Calculated properties

Calculations on Ag2HgSnTe4 in I-42m with HSE yield a calculated band gap E$_{g}$ of 0.26 eV.
Calculations on Ga$_{4}$BP$_{4}$Sb in R3m (3 GPa) with HSE12 yield a calculated band gap E$_{g}$ of 0.00 eV.
With r²SCAN+SOC, we obtain for Mo$_{3}$W in Pm$\bar{3}$n (same cell size and shape as Ta$_{3}$W) a calculated band gap E$_{g}$ of 0.00 eV.
Calculations on Hf4C2SbTe in P-6m2 with HSE yield a calculated band gap E$_{g}$ of 0.00 eV.
With HSE, we obtain for RhCu$_{2}$Al in P4/mmm a calculated band gap E$_{g}$ of 0.00 eV.
With WC, we obtain for magnesium aluminum oxide in R3m a calculated band gap E$_{g}$ of 4.60 eV.
With LDA, we obtain for WN in Pm-3m (+1% biaxial strain in the (001) plane) a calculated band gap E$_{g}$ of 0.00 eV.
With r²SCAN+rVV10+SOC, we obtain for barium hexafluorotitanate in Fm$\bar{3}$m a calculated band gap E$_{g}$ of 5.54 eV.
With HSE, we obtain for NaMg2AlS4 in I-42m a calculated band gap E$_{g}$ of 4.46 eV.
With HSE06+D3(BJ), we obtain for Sn2ZrSe6 in R-3 (-1.2% biaxial strain in the (0001) plane) a calculated band gap E$_{g}$ of 0.72 eV.
Calculations on BiSbSSe$_{2}$ in P3m1 with evGW@r²SCAN yield a calculated band gap E$_{g}$ of 0.71 eV.
Calculations on Ba$_{4}$AsSe$_{2}$Cl in P2/m with DSH yield a calculated band gap E$_{g}$ of 1.65 eV.
Calculations on Fe$_{6}$PbSi in P4/mmm with r²SCAN (remark: doubtful: it relaxed to a cell whose proportions differ from the given one's by over 8%) yield a calculated band gap E$_{g}$ of 0.00 eV.
With M05-2X, we obtain for KAgCl2 in P-4m2 a calculated band gap E$_{g}$ of 4.33 eV.
Calculations on Ga$_{3}$AlN$_{3}$Sb in P3m1 with r²SCAN yield a calculated band gap E$_{g}$ of 0.00 eV.
Calculations on MgAg2SiTe4 in I-42m with PBEsol0 yield a calculated band gap E$_{g}$ of 1.97 eV.
Calculations on Ba$_{2}$CoIr$_{3}$Cu$_{2}$ in Pm with HSE yield a calculated band gap E$_{g}$ of 0.00 eV.
With HSE, we obtain for LiAuO$_{2}$ in Cmcm a calculated band gap E$_{g}$ of 2.57 eV.
Calculations on BaYS$_{2}$F in P4/mmm with r²SCAN yield a calculated band gap E$_{g}$ of 2.36 eV.
Calculations on HfRh$_{2}$Zn in P4/mmm with OFR2 yield a calculated band gap E$_{g}$ of 0.00 eV.
With LDA (VWN), we obtain for Sc$_{2}$TiB$_{6}$ in P6/mmm a calculated band gap E$_{g}$ of 0.00 eV.
With HSE, we obtain for lithium tetraselenophosphate in P$\bar{4}$3m a calculated band gap E$_{g}$ of 3.16 eV.
Calculations on lead tetroxide in Pbam (-1.5% biaxial strain parallel to (100)) with M06-SX yield a calculated band gap E$_{g}$ of 2.19 eV. In experiments on unstrained Pb3O4 (P42/mbc), the band gap is 2.1 eV (powder, optical).
With r²SCAN0+SOC, we obtain for Cd$_{2}$HgSnS$_{4}$ in Pmm2 (same cell size and shape as Cd$_{2}$HgZnS$_{4}$) a calculated band gap E$_{g}$ of 2.03 eV.